First-principles data

When SiP (silicon phosphide) (space group P-3m1) (-1% biaxial strain parallel to (0001)) is calculated with revM06, the theoretical E_gap is 2.27 eV. In experiments on unstrained SiP (Cmc21), the band gap is 1.71 eV.
We ran HSE12s on ordered Hg0.2Cd0.8S0.2Se0.8 (space group R3m) (in the unit cell of HgZn4SSe4) and found that its theoretical E_gap is 1.35 eV.
We ran DD-RSH-CAM on Rb2NaP (space group P63/mmc) (-1.5% biaxial strain in the (0001) plane) and found that its theoretical E_gap is 1.17 eV.
When Ti2Cd (space group I4/mmm) (in the unit cell of Ti2Ir) is calculated with DFT (PBEsol), the theoretical E_gap is 0.00 eV.
When Y2SiAlC (space group P4/mmm) is calculated with TPSS, the theoretical E_gap is 0.00 eV.
We ran r2SCAN meta-GGA on CuAu-ordered copper indium sulfide (space group P-4m2) (+1.5% biaxial strain parallel to (110)) and found that its theoretical E_gap is 0.26 eV. As measured, unstrained CuInS2 (chalcopyrite, I-42d) has a band gap of 1.5 eV.
We ran r2SCAN meta-GGA on SrCaGe2Se4 (space group P2/m) (+1.2% biaxial strain in the (001) plane) and found that its theoretical E_gap is 1.57 eV.
When Pb4CaTe5 (space group I4/mmm) is calculated with HSE06 hybrid DFT, the theoretical E_gap is 1.44 eV.
We ran B1WC on CsOsF6 (cesium hexafluoroosmate(V)) (space group R-3m) and found that its theoretical E_gap is 3.18 eV.
When Mg4LaY (space group F-43m) is calculated with rSCAN, the theoretical E_gap is 0.00 eV.
We ran HISS+SOC on YInSc2Te2 (space group P4mm) and found that its theoretical E_gap is 0.00 eV.
When BAl3P3As (space group P3m1) is calculated with DFT (PBEsol), the theoretical E_gap is 0.39 eV.